Simulation summary

Compound & Symmetry & System & expt. & Theory & Remark & Result \\
\hline
NiZnN$_{2}$Cl$_{2}$ & Amm2, orthorhombic & at 6 GPa & - & PBE & doubtful: the average over energy may be far from the value at the Fermi level itself, and can even change the other way & density of electronic states g(E) within roughly 0.2 eV on either side of the Fermi level 0.408 states/eV per atom \\
NbCr$_{2}$MoN$_{4}$ & Pmm2, orthorhombic & - & - & PBEsol & doubtful: the average over energy may be far from the value at the Fermi level itself, and can even change the other way & density of electronic states g(E) within roughly 0.2 eV on either side of the Fermi level 0.488 states/eV per atom \\
NiTi$_{2}$ & Fm-3m, cubic & - & - & RPBE & - & density of electronic states g(E) within roughly 0.2 eV on either side of the Fermi level 1.850 states/eV per atom; mean carrier speed at the Fermi energy 1.969 10⁵ m/s; G$_{Hill}$ 12.44 GPa; E$_{VRH}$ 36.08 GPa; elastic stiffness coefficient c$_{11}$ 154.5 GPa; elastic stiffness coefficient c$_{12}$ 101.4 GPa \\
Pd$_{3}$Fe & Pm-3m, cubic & on the lattice of Ni3Fe & unstrained Pd3Fe (Cu3Au type, Pm-3m): ordered moment 2.73 μB (for Fe, 300 K, neutron diffraction and magnetization) & PBE & - & density of electronic states g(E) within roughly 0.2 eV on either side of the Fermi level 0.925 states/eV per atom; mean carrier speed at the Fermi energy 3.130 10⁵ m/s; spin polarisation of the electronic states near the Fermi level -52.29 %; maximum atom-resolved spin moment 2.809 μ_B \\
BaMnSb$_{2}$ & I4/mmm, tetragonal & +1.2% biaxial strain in the (001) plane & BaMnSb2 (I4/mmm): ordered moment 3.95 μB (for Mn, at 4 K, by neutron diffraction, on a single crystal) & PBE & not the ground state & density of electronic states g(E) within roughly 0.2 eV on either side of the Fermi level 0.753 states/eV per atom; spin polarisation of the electronic states near the Fermi level -15.34 %; maximum atom-resolved spin moment 3.840 μ_B; strain energy 1.629 meV per atom; ⟨σ$_{∥}$⟩ (tension positive) 0.631 GPa \\
CdSiAs$_{2}$ (cadmium silicon diarsenide) & R3m, rhombohedral & +1.2% biaxial strain in the (0001) plane & - & PBE & - & density of electronic states g(E) within roughly 0.2 eV on either side of the Fermi level 0.275 states/eV per atom \\
HfTi$_{2}$NiSi$_{4}$ & Pm, monoclinic & - & - & r²SCAN & - & density of electronic states g(E) within roughly 0.2 eV on either side of the Fermi level 0.536 states/eV per atom \\
LaRh$_{2}$As$_{2}$ & P4/nmm, tetragonal & -1.5% biaxial strain in the (001) plane & - & LDA & - & density of electronic states g(E) within roughly 0.2 eV on either side of the Fermi level 0.627 states/eV per atom \\
AlCu & P-6m2, hexagonal & +2% uniaxial strain along [1-100], other dimensions held & - & LDA & - & density of electronic states g(E) within roughly 0.2 eV on either side of the Fermi level 0.235 states/eV per atom; mean carrier speed at the Fermi energy 8.308 10⁵ m/s; strain energy 2.358 meV per atom \\
La2WSe6 & R-3 & at 1.5 GPa & - & PBEsol & - & density of electronic states g(E) within roughly 0.2 eV on either side of the Fermi level 0.482 states/eV per atom \\
monoclinic TaCrTe₄ & P2/m, monoclinic & under uniaxial strain of -2% in the [010] direction & - & LDA & - & density of electronic states g(E) within roughly 0.2 eV on either side of the Fermi level 0.398 states/eV per atom; spin polarisation of the electronic states near the Fermi level -6.25 %; maximum atom-resolved spin moment 2.649 μ_B \\
NiCuAl$_{2}$ & P4/mmm, tetragonal & on the lattice of RuCuAl2 & - & LDA & - & density of electronic states g(E) within roughly 0.2 eV on either side of the Fermi level 0.230 states/eV per atom; maximum atom-resolved spin moment 0.000 μ_B \\
Ca$_{2}$LaCP & P4mm, tetragonal & +0.75% biaxial strain in the (001) plane & - & WC & - & density of electronic states g(E) within roughly 0.2 eV on either side of the Fermi level 0.101 states/eV per atom \\
HfWO4 & Cmmm & - & - & LDA & - & density of electronic states g(E) within roughly 0.2 eV on either side of the Fermi level 0.715 states/eV per atom \\
BeSiAs$_{2}$ & P-6m2, hexagonal & - & - & r²SCAN & - & density of electronic states g(E) within roughly 0.2 eV on either side of the Fermi level 0.495 states/eV per atom; mean carrier speed at the Fermi energy 6.843 10⁵ m/s \\
Na$_{3}$Hg & Fm-3m, cubic & - & - & WC & - & density of electronic states g(E) within roughly 0.2 eV on either side of the Fermi level 0.422 states/eV per atom; mean carrier speed at the Fermi energy 7.956 10⁵ m/s \\
SrCd$_{2}$Sb$_{2}$ & P-3m1, trigonal & +1.5% biaxial strain in the (10-10) plane & - & PBE & - & density of electronic states g(E) within roughly 0.2 eV on either side of the Fermi level 0.028 states/eV per atom; strain energy 2.620 meV per atom; ⟨σ$_{∥}$⟩ (tension positive) 1.005 GPa \\
MnFePd$_{3}$Ni$_{3}$ & Pmmm, orthorhombic & - & - & PBEsol & - & density of electronic states g(E) within roughly 0.2 eV on either side of the Fermi level 0.679 states/eV per atom; spin polarisation of the electronic states near the Fermi level -38.04 %; maximum atom-resolved spin moment 3.634 μ_B \\
La2BiO2 & I4/mmm & - & - & r²SCAN & - & density of electronic states g(E) within roughly 0.2 eV on either side of the Fermi level 0.153 states/eV per atom \\
Ni$_{3}$Ag$_{3}$GaBi & Pmm2, orthorhombic & at 10 GPa & - & PBEsol & - & density of electronic states g(E) within roughly 0.2 eV on either side of the Fermi level 0.570 states/eV per atom \\
PtCu$_{3}$Al & R3m, rhombohedral & - & - & PBE & - & density of electronic states g(E) within roughly 0.2 eV on either side of the Fermi level 0.383 states/eV per atom; free-carrier plasma energy averaged over all directions 6.542 eV; free-carrier plasma energy in the ab plane 7.072 eV; Drude plasma energy ħω_p along the c axis 5.325 eV; ρ$_{0λ}$ averaged over transport directions 8.892 10⁻¹⁶ Ω m²; ρλ perpendicular to the c-axis 7.459 10⁻¹⁶ Ω m² \\
Fe$_{2}$O$_{3}$ (diiron trioxide) & R-3c, rhombohedral & -1.5% biaxial strain in the (0001) plane & unstrained Fe2O3 (hematite, R-3c): ordered moment 4.9 μB (for Fe, bulk) & PBEsol & - & density of electronic states g(E) within roughly 0.2 eV on either side of the Fermi level 0.782 states/eV per atom; spin polarisation of the electronic states near the Fermi level -98.32 %; maximum atom-resolved spin moment 0.937 μ_B; ⟨σ$_{∥}$⟩ (tension positive) -5.014 GPa \\
W$_{2}$MoReSeS$_{7}$ & - & nanosheet & - & PBE & - & density of electronic states g(E) within roughly 0.2 eV on either side of the Fermi level 0.421 states/eV per atom; spin polarisation of the electronic states near the Fermi level 45.08 %; maximum atom-resolved spin moment 0.503 μ_B \\
RuFe & Cmmm, orthorhombic & at 12 GPa & - & PBEsol & - & density of electronic states g(E) within roughly 0.2 eV on either side of the Fermi level 1.270 states/eV per atom; mean carrier speed at the Fermi energy 3.753 10⁵ m/s; spin polarisation of the electronic states near the Fermi level -0.35 %; maximum atom-resolved spin moment 2.601 μ_B \\